Calculations on bcc titanium with DFT-PBEsol yield a density of 4.811 g/cm³, a mean distance to the nearest neighbour of 2.779 Å, a lattice constant a of 3.209 Å and a shortest distance from Ti to another atom of 2.779 Å. In experiments on it, the density is 4.35 g/cm³ (β, bcc, high-temperature phase) and a = 3.32 Å (bcc). Calculations on rock-salt cesium chloride with DFT-PBEsol yield a calculated smallest direct gap of 4.960 eV. In the lab, CsCl (Pm-3m) shows a band gap of 8.3 eV. Calculations on monoclinic B₂NP (space group Cm) with GFN1-xTB (tight binding) yield a volume of 10 Å³ per atom. With DFT-PBEsol, we obtain for rock-salt magnesium oxide ((001) biaxial strain, ε = -1.5%) a volume of 9 Å³ per atom. When unstrained MgO (Fm-3m) is measured, the volume is 9.35 Å³/atom (300 K, diffraction).